Nb [Fm-3m] was studied in GGA-PBEsol, where its V/N equals 18 Å3/atom. In experiments on Nb (Im-3m), the volume is 17.98 Å³/atom (diffraction).
Within r²SCAN, Pd5PbAs [P4/mmm] (-1.6% biaxial strain in the (001) plane) is found to have a V/N of 17 Å3/atom.
Within r²SCAN, RuRhCo$_2$Al$_4$ [I4/mmm, no. 139] is found to have a lattice parameter a of 4.122 Å, a unit-cell parameter c of 11.57 Å, a mass density of 7.259 g/cc and a mean distance to the closest neighbouring atom of 2.504 Å.
Sc$_2$Pd$_9$Ga [P4/mmm, no. 123] was studied in r²SCAN, where its single-crystal elastic constant C33 equals 204.2 GPa, its single-crystal elastic constant C44 equals 86.09 GPa, its polycrystalline Poisson's ratio ν (Hill average) equals 0.347, its v$_L$ (polycrystal) equals 4.864 km/s, its shear sound speed (polycrystalline) equals 2.353 km/s and its Debye temperature from elastic wave velocities equals 316.8 K.
La2TaN3O [Immm] was studied in HSE, where its V/N equals 15 Å3/atom.
Within GGA-PBEsol, TiAgF$_6$ [Fm$\bar{3}$m, no. 225] is found to have a V/N of 17 Å3/atom. Measurements on TiAgF6 (P-1) find a volume of 14.10 Å³/atom (diffraction).
VIr4Pd3 [I4/mmm] was studied in v2-sregTM, where its N(E) within ~0.2 eV of E$_F$ equals 0.891 states/eV per atom.
Within r²SCAN, Sn$_4$HfS$_4$Se$_6$ [P3m1, no. 156] (at the lattice parameters of Sn$_4$GeS$_4$Se$_6$) is found to have a hole effective mass (harmonic mean over directions) of 0.554 m_e.
Within LDA, KTe3 [C2/m] is found to have a calculated band gap E$_g$ of 0.0 eV.
Within LDA, PtAgF6 [R-3] (+3% uniaxial strain along [1-100], other dimensions held) is found to have a N(E) within ~0.2 eV of E$_F$ of 0.977 states/eV per atom.
V$_3$NbAl$_2$N$_2$ [P3m1, no. 156] was studied in PET-MAD-S 1.6 (machine-learned potential), where its formation energy equals -0.8 eV per atom.
Nb$_2$TaIrO$_8$ [Imm2, no. 44] was studied in r²SCAN, where its formation energy equals -2.4 eV per atom.
In$_5$GaAlP$_7$ [R3m, no. 160] (+2.4% equibiaxial strain in (0001), other strain components zero) was studied in HSE, where its calculated minimum vertical band gap equals 1.241 eV.
Within OFR2, LuVO$_3$ perovskite is found to have a net magnetization of 0.4 Bohr magnetons per atom.
Within MS1, Ba$_2$GaO$_3$Br [P4/nmm, no. 129] (at the lattice parameters of Ba$_2$InO$_3$Br) is found to have an electron band mass of 0.34 m_e.
Cu2CdSiSSe3 [Cm] was studied in r²SCAN, where its shear sound speed (polycrystalline) equals 2.280 km/s and its Debye temperature from elastic wave velocities equals 273.6 K.
ordered Hf$_{0.75}$Zr$_{0.25}$O$_2$ [Amm2, no. 38] (biaxially strained by +3% in the (001) plane) was studied in r²SCAN, where its lowest optical phonon frequency at Γ (imaginary shown as negative) equals -78.85 cm^-1, its average electronic part of the relative permittivity equals 4.858 and its long-wavelength index of refraction (isotropic average) equals 2.204.
LuNi$_5$ [P6/mmm, no. 191] was studied in GGA-PBEsol, where its N(E) within ~0.2 eV of E$_F$ equals 1.075 states/eV per atom, its spin polarization P close to the Fermi level equals -19.55 % and its maximum atom-resolved spin moment equals 0.342 μB.
Mn3Fe2Pd [P3m1] was studied in WC (remark: not the ground state), where its calculated band gap E$_g$ equals 0.0 eV.
Hf$_4$S [Pm$\bar{3}$m, no. 221] was studied in GGA-PBEsol, where its polycrystalline Poisson's ratio ν (Hill average) equals 0.265, its v$_L$ (polycrystal) equals 4.510 km/s, its shear sound speed (polycrystalline) equals 2.549 km/s and its Debye temperature from elastic wave velocities equals 305.0 K.
CaCdCu4O6 [Pmm2] (+1% biaxial strain in the (001) plane) was studied in r²SCAN, where its calculated band gap E$_g$ equals 0.0 eV.
Within SCAN, NaCuIn$_2$Se$_4$ [Fmm2, no. 42] is found to have a threshold energy for strong absorption (10 per micrometer) of 1.677 eV, a reflectivity at 589 nm of 23.19 %, a refractive index n (λ = 589 nm) of 2.616, an optical extinction coefficient at a wavelength of 589 nm of 0.740, a refractive index n (λ = 193 nm) of 2.259 and an optical extinction coefficient at a wavelength of 193 nm of 1.705.
Within HSE, MnFeGa [Pnma] (remark: doubtful) is found to have a V/N of 14 Å3/atom.
Within GGA-PBEsol, FePt$_2$Pd$_6$ [C2/m, no. 12] is found to have a N(E) within ~0.2 eV of E$_F$ of 1.112 states/eV per atom, a spin polarization P close to the Fermi level of -7.80 % and a maximum atom-resolved spin moment of 3.340 μB.
Within PBEsol+DMFT, BaNiS3 [P63/mmc] (on the lattice of BaPdS3) is found to have a max. long-lived d moment (PM state) of 0.050 μB and a largest instantaneous d-electron local moment of 1.109 μB.
Within WC, Ba$_3$BiO [Pm$\bar{3}$m, no. 221] is found to have a N(E) within ~0.2 eV of E$_F$ of 0.472 states/eV per atom.
Within MACE-MPA-0+D3(BJ) (machine-learned potential), SrAl2SnO6 [P-3m1] is found to have a lowest optical phonon frequency at Γ (imaginary shown as negative) of 89.94 cm^-1.
Within HSE, W2AuSe4 [Fd-3m] is found to have a formation energy of 0.1 eV per atom.
Within SevenNet-0 (machine-learned potential), ZnSiSe [P3m1] (at 1 GPa) is found to have a V/N of 18 Å3/atom.
Fe$_9$Co$_2$Pd [P4/mmm, no. 123] was studied in GGA-PBEsol, where its single-crystal elastic constant C44 equals 133.1 GPa, its polycrystalline Poisson's ratio ν (Hill average) equals 0.310, its v$_L$ (polycrystal) equals 6.061 km/s, its shear sound speed (polycrystalline) equals 3.181 km/s and its Debye temperature from elastic wave velocities equals 469.7 K.
Within r²SCAN, CoAg$_4$Al$_3$ [R3m, no. 160] (spins antiparallel between neighbouring (0001) planes) is found to have a net magnetization of 0.0 Bohr magnetons per atom.
Li2InAlSSe3 [P1] was studied in PET-OMAD-S (machine-learned potential), where its formation energy equals -1.0 eV per atom.